DFT-PBEsol predicts that Bi3Ni4Sb in P-3m1 (P-3m1 order with 50% unlike pairs) has a cell volume per atom of 18 Å^3/atom.
DFT-PBE predicts that Sn3SiGe4 in R3 has a cell volume per atom of 25 Å^3/atom.
DFT-PBEsol gives Al2In4P3As3 in Pmm2 a cell volume per atom of 25 Å^3/atom.
DFT-PBEsol gives Cd3S2Se in C2/m (-1.2% biaxial strain in the (001) plane) a cell volume per atom of 20 Å^3/atom.
rigid-ion Morse (force field) gives Zr2SrBaO6 in P4/mmm (+1.5% biaxial strain in the (001) plane) a cell volume per atom of 15 Å^3/atom.
optB88-vdW gives NbPCl in P-6m2 a cell volume per atom of 20 Å^3/atom.
CHGNet 0.3.0 (machine-learned potential) predicts that RhCo in R-3m (-1.5% biaxial strain in the (0001) plane) has a cell volume per atom of 13 Å^3/atom.
DFT-PBE gives WGeSi in I4mm (+1.5% biaxial strain in the (001) plane) a cell volume per atom of 15 Å^3/atom.
PET-MAD-S 1.6 (machine-learned potential) gives rock-salt ZnS in Fm-3m a cell volume per atom of 16 Å^3/atom. In the lab, ZnS (16-layer polytype, P63mc) shows a volume of 19.78 Å³/atom (diffraction).
DFT-PBEsol predicts that InCoNi in P3m1 has a cell volume per atom of 13 Å^3/atom.
DFT-PBEsol predicts that CrO in P42/mmc (-0.8% biaxial strain in the (001) plane) has a cell volume per atom of 11 Å^3/atom.
DFT-PBEsol gives CrGaP in P-62m a cell volume per atom of 13 Å^3/atom.